Computed values

r²SCAN+rVV10 gives LiBaAs (space group P-6m2, #187) an ab-plane hole mass of 1.5 m0 and a hole mass parallel to the c-axis of 0.11 m0.
r2SCAN predicts that cesium superoxide (space group C2/m, #12) has a valence band effective density of states Nv at room temperature of 2.1e+20 per cm³ and an energy separation between the spin-up and spin-down valence-band maxima of 0.57 eV.
r2SCAN gives BaMg2Ir2 (space group I4/mmm, #139) an average QTAIM atomic volume of Ba of 25.0 Å³, an average QTAIM atomic volume of Mg of 6.7 Å³ and an average QTAIM atomic volume of Ir of 36.2 Å³.
r²SCAN+rVV10 predicts that NbIBrCl2 (space group Immm, #71) has an effective electron mass in the c direction of 1.5 m0, a me* along a of 4.1 m0 and an electron effective mass along b of 4.1 m0.
r²SCAN+U gives Ca3FeRhO6 (space group R-3c, #167) an in-plane (ab) electron effective mass of 16 m0 and an effective electron mass in the c direction of 36 m0.
r2SCAN predicts that V4CN (space group P21/c, #14) has an unscreened plasma energy of the conduction electrons of 3.94 eV, a minimum principal-axis bare plasma energy ħω_p,min of 3.75 eV, a percentage of solar radiation absorbed by an opaque slab of 42 %, a light transmittance τv of a 10 nm layer of 18 % and a mean ε2 over 800–2500 nm (interband only, no Drude term) of 37.
r²SCAN+SOC gives ZrSn3F10 (space group Cmcm, #63) a hole-band spin splitting of 0.00 meV, a k-linear spin-splitting coefficient of the valence band of 0.00 eV Å, a spin splitting ΔCB of 0.00 meV and a conduction-band spin-splitting coefficient α of 0.00 eV Å.
r2SCAN gives Mn4Cu2Ga2N (space group P4/mmm, #123) a partial DOS of Mn 3d states at EF per eV and Mn atom of 0.50, a partial DOS of Cu 3d states at EF per eV and Cu atom of 0.081, a partial DOS of Ga 4s states at EF per eV and Ga atom of 0.050, a partial DOS of Ga 4p states at EF per eV and Ga atom of 0.29 and a partial DOS of N 2p states at EF per eV and N atom of 0.064.
r2SCAN predicts that Mg4Rh2Cu (space group R-3m, #166) has an interband contribution to ε2 at 3 eV of 7.5 and an interband contribution to ε2 at 5 eV of 3.4.
r²SCAN+U gives MnGa4O8 (space group C2/m, #12) a 46 component of the elastic stiffness tensor in Voigt notation of -10.1 GPa.
r2SCAN predicts that Cs3PaU2O9 (space group P-3m1) has a mean net atomic charge of Cs from Bader analysis of 0.82 e, a mean net atomic charge of Pa from Bader analysis of 2.95 e, a mean net atomic charge of U from Bader analysis of 2.80 e and a mean net atomic charge of O from Bader analysis of -1.22 e.
r2SCAN gives Y2IrPd3Ge4 (space group P4mm, #99) an Y 4d orbital occupancy per atom of 2.0, an Y 4d-band center vs. EF (occupied states) of -2.50 eV, an Ir 5d orbital occupancy per atom of 8.1, an Ir 5d-band center vs. EF (occupied states) of -3.24 eV, a Pd 4d orbital occupancy per atom of 9.2 and a Pd 4d-band center vs. EF (occupied states) of -3.77 eV.
r2SCAN gives MnGaAl2 (space group I4/mmm) a volume per atom of 15 Å³/atom.
r²SCAN+rVV10 gives C12H12CoN8O2 (space group P21/c, #14) a zz component of the Co electric-field-gradient tensor in its principal axis system of -11.7 ×10²¹ V/m², a cobalt electric field gradient (EFG) asymmetry parameter of 0.81, a magnitude of CQ(Co) of 119 MHz, a frequency of the uppermost Co NQR line of 23.6 MHz, a zz component of the O electric-field-gradient tensor in its principal axis system of 16.5 ×10²¹ V/m² and an oxygen electric field gradient (EFG) asymmetry parameter of 0.98.
r2SCAN gives Ba2Ir2Sn (space group C2/c, #15) a real part of the dielectric function at 633 nm of 6.5 and an optical dielectric constant (imaginary part, 633 nm) of 20.
HSE06 gives AcMgGeCl (space group R-3m, #166) a calculated E_gap of 1.4 eV.
r²SCAN+rVV10 predicts that TeSeO4 (space group Pmmn, #59) has a volume per atom of 15 Å³/atom. In the lab, TeSeO4 (P1) shows a volume of 15.14 Å³/atom (diffraction).
HSE06 gives Ca2YbReO6 (space group P21/c, #14) a calculated minimum direct band gap of 1.49 eV.
r2SCAN predicts that InAlN2 (space group Pna21, #33) has a shear modulus μ of 89.6 GPa, a Young's modulus (Y) of 230 GPa, a Poisson's ratio of 0.28, a density of 5.54 g/cm^3, an incompressibility K of 174 GPa and a universal elastic anisotropy (AU) of 0.08.
r²SCAN+rVV10 predicts that C9H10Br3NO (space group P-1) has a mean net atomic charge of C from Bader analysis of 0.16 e, a mean net atomic charge of H from Bader analysis of 0.10 e, a mean net atomic charge of O from Bader analysis of -1.20 e, a mean net atomic charge of N from Bader analysis of -1.01 e and a mean net atomic charge of Br from Bader analysis of -0.09 e.
r2SCAN predicts that Pd3Ag2Sn (space group Cmmm, #65) has a volume per atom of 17 Å³/atom.
r2SCAN gives Sc3OsC4 (space group Immm, #71) a L* value of 73, an a* value of 0.00, a CIE b* of 3 and a chroma in the CIE L*a*b* colour space of 3.
r2SCAN predicts that Y3Ga3Al (space group C2/m) has a bulk modulus B of 76 GPa.
r²SCAN+U gives Mn(PO4)(OH) (space group P-1) an enthalpy of formation of -2.0 eV/atom.